First-principles data

Task: estimate the PET-OMAD-S (machine-learned potential) result for orthorhombic Al2Sn (space group #71).
Answer: atomic volume 20.0 A^3/atom

Task: estimate the DFT-PBEsol result for rhombohedral ordered Ga0.5Al0.5P (space group #160) (biaxially strained by +1.2% in the (0001) plane).
Answer: atomic volume 20.7 A^3/atom

Q: What does DFT-PBE give for monoclinic Nb2CN (space group #12)?
A: The atomic volume is 11.1 A^3/atom.

Q: What does DFT-PBE give for cubic SnInAg (space group #216)?
A: The atomic volume is 26.9 A^3/atom.

Q: What does DFT-PBEsol give for PdCoOSe (space group R3m)?
A: The atomic volume is 13.7 A^3/atom.

Task: estimate the DFT-PBE result for trigonal ZnCd5S6 (space group #156) (biaxially strained by -1% in the (0001) plane).
Answer: atomic volume 25.2 A^3/atom

Task: estimate the DFT-PBEsol result for TiSiN2O (space group Cc).
Answer: atomic volume 14.2 A^3/atom

Task: estimate the PET-OMat-S (machine-learned potential) result for SnPbSeTe (space group Pmm2).
Answer: atomic volume 32.9 A^3/atom

Q: What does r2SCAN+rVV10 give for trigonal Ga2InP2Sb (space group #156)?
A: The atomic volume is 24.5 A^3/atom.

Q: What does MACE-MPA-0 (machine-learned potential) give for orthorhombic ordered GaAs0.2Sb0.8 (space group #44)?
A: The atomic volume is 28.6 A^3/atom.

Task: estimate the DFT-PBEsol result for tetragonal Li2AuAsTe4 (space group #111) (biaxially strained by -1.6% in the (110) plane).
Answer: atomic volume 29.3 A^3/atom

Q: What does PBE+D3 give for beta-InSe (space group #194)?
A: The atomic volume is 30.1 A^3/atom.

Task: estimate the DFT-PBE result for rock-salt ZrN (space group Fm-3m).
Answer: atomic volume 12.1 A^3/atom
Experimentally, it has a volume of 11.99 Å³/atom (diffraction).

Task: estimate the DFT-PBEsol result for trigonal Ni2FeO3 (space group #164) (remark: not the ground state).
Answer: atomic volume 9.1 A^3/atom

Task: estimate the SevenNet-l3i5 (machine-learned potential) result for rhombohedral ordered Mg0.5Hg0.5 (space group #166) (remark: doubtful: it relaxed to a cell whose proportions differ from the given one's by over 8%).
Answer: atomic volume 23.1 A^3/atom
Experimentally, Mg0.5Hg0.5 (Pm-3m) has a volume of 20.35 Å³/atom (diffraction).

Q: What does r2SCAN+D3(BJ)-ATM give for rhombohedral Li5NCl2 (space group #166)?
A: The atomic volume is 13.2 A^3/atom.

Q: What does PBE+D3(BJ) give for Li2Ga2SSe3 (space group P3m1)?
A: The atomic volume is 19.5 A^3/atom.

Task: estimate the CHGNet 0.3.0 (machine-learned potential) result for rhombohedral NdOF (space group R-3m) (-3% biaxial strain in the (0001) plane).
Answer: atomic volume 14.8 A^3/atom
Measurements on unstrained NdOF (R-3m) find a volume of 14.74 Å³/atom (diffraction).

Q: What does MACE-MPA-0 (machine-learned potential) give for InGaPSb (space group Pmm2)?
A: The atomic volume is 28.0 A^3/atom.

Q: What does EAM (force field) give for rhombohedral AlNi2PtCu4 (space group #166)?
A: The atomic volume is 12.3 A^3/atom.

Q: What does SevenNet-l3i5+D3(BJ) (machine-learned potential) give for m-ZrO2 (-1% uniaxial deformation along [010])?
A: The atomic volume is 12.0 A^3/atom.
Experimentally, unstrained ZrO2 (P21/c) has a volume of 11.70 Å³/atom (diffraction).

Q: What does GFN1-xTB (tight binding) give for TiO2(B) (+2.4% uniaxial deformation along [010])?
A: The atomic volume is 10.7 A^3/atom.
In experiments on unstrained TiO2 (P42/mnm), the volume is 10.40 Å³/atom (diffraction).

Q: What does DFT-r2SCAN give for HfSi2 (space group I4/mmm)?
A: The atomic volume is 15.9 A^3/atom.
When HfSi2 (Cmcm) is measured, the volume is 16.23 Å³/atom (diffraction).

Q: What does DFT-PBE give for InAl3Sb4 (space group R3m)?
A: The atomic volume is 31.7 A^3/atom.